GFN1-xTB (tight binding) gives W3ZrSe8 (tungsten zirconium selenide) in Pmm2, orthorhombic (ε_[001] = -1%, uniaxial) a density of states within about 0.4 eV of the Fermi level of 0.315 states/eV per atom, an energy relative to the unstrained cell of 0.782 meV/atom and a uniaxial stress, positive in tension of -1.241 GPa.

As measured, unstrained SnS2 (P-3m1) has a highest zone-centre phonon of 339 cm⁻¹ (single crystal, room-temperature far-infrared reflectivity). PBEsol+D3 gives 2H-tin disulfide in P-3m1, trigonal (ε_[1-100] = +1%, uniaxial) (remark: without LO-TO splitting) a highest zone-center phonon frequency of 336 cm-1.

PET-MAD-S 1.6 (machine-learned potential) predicts that SnGe5Si2 in P3m1, trigonal (P3m1-ordered, unlike-pair fraction 20%) has a volume of 23.6 Å³/atom.

Measurements on WO3 (P6/mmm) find a band gap of 2.81 eV (nanostructure, UV-vis diffuse reflectance). PBE0@PBE gives hexagonal WO3 in P6/mmm a computed band gap of 2.85 eV.

vdW-DF-cx gives ZrTa2Nb3N6 (zirconium tantalum niobium nitride) in Cm, monoclinic a density of states within about 0.4 eV of the Fermi level of 0.274 states/eV per atom.

In the lab, FeO (Fm-3m) shows an ordered moment of 4.03 μB (for Fe, for the composition Fe₀.₉₉O, at 8 K, by neutron diffraction, on a powder). DFT (PBEsol) predicts that FeO in Fm-3m (started as rocksalt) has a density of states within about 0.2 eV of the Fermi level of 0.654 states/eV per atom, a mean Fermi velocity of 3.127 10⁵ m/s, a spin polarisation near the Fermi level of -93.16 % and a largest spin moment on one atom of 3.604 μB.

DFT (PBE) gives Ga2PSb in P3m1, trigonal (constrained to the In2PSb lattice) a density of states within about 0.2 eV of the Fermi level of 0.109 states/eV per atom.

DFT (r2SCAN) predicts that a nanosheet of AlPN2 (biaxial strain ε∥ = +1.6%) (remark: doubtful) has a hole mass (harmonic mean over directions) of 1.608 m_e.